First-principles data

crystal; symmetry; case; functional; result; experiment
Cd2SeTe; No. 156; shear strain of +4.5% between the [0001] and [11-20] directions; r2SCAN meta-GGA; theoretical direct gap Eg,dir 0.645 eV; -
Lu3AlO; Pm-3m; -; r2SCAN meta-GGA; "Poisson's ratio (Voigt–Reuss–Hill average) 0.264; polycrystalline longitudinal sound velocity 4.164 km/s; polycrystalline transverse sound velocity 2.356 km/s; θD from elastic constants 290.9 K"; -
tiemannite (HgSe); -; shear strain of +1.5% between the [001] and [110] directions; r2SCAN meta-GGA; "average nearest-neighbor distance 2.681 angstrom; d_min(Se–first shell) 2.681 angstrom; distance from selenium to the furthest atom in its first coordination sphere 2.682 angstrom"; -
L10 NiFe; No. 123; shear strain of +1.12% between the [100] and [001] directions; HSE06 hybrid DFT; net magnetic moment μ 1.80 μB/atom; unstrained Fe0.5Ni0.5 (alloy, Fm-3m): saturation moment per atom 1.69 μB (experimental value quoted from Swartzendruber et al.)